Simulation summary

We ran r2SCAN on a neutral vacant arsenic site in cubic Os4LaAs12 (space group Im-3, cubic) (simulation box of 34 atoms) and found that its mean outward shift of the defect site's first shell of neighbours is 0.138 Å and its largest shift of a host atom is 0.229 Å.
When a neutral vacant tin site in rhombohedral SnPbSTe (space group R3m, rhombohedral) (28-atom cell, chemical potentials of the pure elements) is calculated with PET-OMat-S (machine-learned potential), the formation energy is 0.93 eV.
When hexagonal ZnNiLa(10-10) surface (space group P-62m, hexagonal) (film thickness 18.5 Å) is calculated with r²SCAN+rVV10, the calculated band gap is 0.00 eV.
We ran r2SCAN on a neutral molybdenum antisite on the silicon site (site 7 of 7) in rhombohedral Ni3CoMoSi7 (space group R3m, rhombohedral) (simulation box of 36 atoms) and found that its mean outward shift of the defect site's first shell of neighbours is 0.086 Å and its largest shift of a host atom is 0.105 Å.
When a phosphorus-on-sulfur substitution (site 1 of 2) in orthorhombic LiHS (space group Pmc21, orthorhombic) (1 in every 8 substituted) is calculated with r2SCAN, the net spin moment of the cell is 1 μB and the largest spin moment on one atom is 0.362 μB.
When NaLiAl2Se4 (space group C2221) is calculated with PBEsol, the lattice constant a is 9.136 Å, the lattice constant b is 9.609 Å, the lattice constant c is 9.165 Å, the density is 3.300 g/cm³, the mean distance to the nearest neighbour is 2.452 Å and the shortest distance between two atoms is 2.362 Å.
When a neutral native arsenic interstitial in CuAu-I In0.5Al0.5As (simulation box of 32 atoms) is calculated with SCAN, the largest spin moment on one atom is 0.167 μB.
When a niobium-on-titanium substitution in monoclinic AlTi (space group C2/m, monoclinic) (1 in every 18 substituted) is calculated with SevenNet-l3i5 (machine-learned potential), the substitution energy is 0.12 eV.
When tetragonal Cu2Cd(110) surface (space group I4/mmm, tetragonal) (film thickness 4.4 Å) is calculated with PBE, the density of states within about 0.2 eV of the Fermi level is 0.384 states/eV per atom.
When triclinic ScLu3Gd4O12 (space group P-1, triclinic) is calculated with SevenNet-l3i5 (machine-learned potential), the formation energy is -3.53 eV per atom.
We ran GFN1-xTB (tight binding) on a neutral vacant germanium site (site 6 of 6) in rhombohedral Ge5Si (space group R3, rhombohedral) (simulation box of 24 atoms) and found that its calculated gap between filled and empty levels is 0.000 eV.
When Ca2NF (space group R-3m) is calculated with HSE06@PBE, the calculated smallest direct gap is 2.990 eV.
When orthorhombic Cu2SrO3(100) surface (space group Cmmm, orthorhombic) (film thickness 3.9 Å) is calculated with LDA (remark: doubtful: it includes the strain energy of another functional's geometry), the surface energy is 1.31 J/m².
When the (001) surface of AlN (space group Fm-3m) (10.1 Å film) is calculated with PBE+D4, the electron affinity is 1.32 eV. When AlN (P63mc) is measured, the electron affinity is 1.9 eV.
We ran SevenNet-l3i5 (machine-learned potential) on a neutral germanium antisite on the silicon site (site 2 of 4) in tetragonal ordered Ge0.125Si0.875 (space group P-4m2, tetragonal) (-3% biaxial (001) strain, 32-atom supercell, Si-rich conditions) and found that its formation energy is -0.16 eV.
We ran AM05 on Ti2NbCN2 (space group Immm) and found that its density of states within about 0.4 eV of the Fermi level is 0.365 states/eV per atom.
We ran PBE0@PBE on monoclinic Sn2PbBaS4 (space group C2/m, monoclinic) and found that its calculated smallest direct gap is 1.848 eV.
When a tellurium-on-bromine substitution in CsCl-type KBr (1 in every 16 substituted) is calculated with LDA, the net spin moment of the cell is 1 μB and the largest spin moment on one atom is 0.808 μB.
When cubic YbTe(001) surface (space group Fm-3m, cubic) (film thickness 12.5 Å) is calculated with r2SCAN (remark: 4f levels left out), the ionization energy is 4.91 eV.
When a free-standing 2D crystal of rhombohedral GeSe (number of layers: 3) is calculated with rSCAN (remark: doubtful), the work function is 5.28 eV. Experimentally, GeSe (Pnma) has a work function of 5.27 eV (photoemission).
We ran LDA on monoclinic SnGe2N4(010) surface (space group P21/m, monoclinic) (film thickness 6.4 Å) and found that its ionization energy is 6.20 eV.
We ran rev-vdW-DF2 on a neutral selenium antisite on the tungsten site in trigonal MoWSeTe3 (space group P3m1, trigonal) (24-atom cell, chemical potentials of the pure elements) and found that its formation energy is 2.15 eV.
We ran r2SCAN on rhombohedral Si2CGe (space group R3m, rhombohedral) and found that its volume is 15.9 Å³ per atom.
We ran LDA on an antimony-on-selenium substitution (next to 2 Ge and 1 Sn) in monoclinic ordered Sn0.5Ge0.5Se2 (space group P2/m, monoclinic) (1 in every 16 substituted) and found that its density of states within about 0.4 eV of the Fermi level is 0.299 states/eV per atom.
We ran r2SCAN on orthorhombic BiSeI(010) surface (space group Pnma, orthorhombic) (film thickness 8.4 Å) and found that its ionization energy is 6.00 eV. Experimentally, BiSeI (Pnma) has an ionisation energy of 6.3 eV (approximate, BiOI contamination on sample surface).
We ran r2SCAN on a nitrogen-on-oxygen substitution in calcite-type InBO3 (dopant: N, 4.17%) (remark: doubtful) and found that its largest spin moment on one atom is 0.600 μB.
When perovskite ScGdO3 is calculated with SevenNet-l3i5 (machine-learned potential), the formation energy is -3.51 eV per atom.
We ran PBE on the (111) surface of L12 MnNi3 (space group Pm-3m) (4.1 Å film) and found that its surface energy is 1.96 J/m².
When monoclinic CoRuGeSi (space group P21, monoclinic) is calculated with SevenNet-l3i5 (machine-learned potential), the volume is 13.0 Å³ per atom.
When tetragonal GeS2 (space group P42/nmc, tetragonal) is calculated with rVV10, the volume is 22.5 Å³ per atom. In the lab, GeS2 (I-42d) shows a volume of 22.88 Å³/atom (diffraction).
We ran LDA on rhombohedral Cd2AsBr (space group R3m, rhombohedral) and found that its lattice constant a is 4.394 Å and its lattice constant c is 20.88 Å.
When a boron-on-carbon substitution (site 3 of 3) in orthorhombic Si6C5Ge (space group Pmm2, orthorhombic) (dopant: B, 10%) is calculated with r2SCAN, the density of states within about 0.4 eV of the Fermi level is 0.040 states/eV per atom.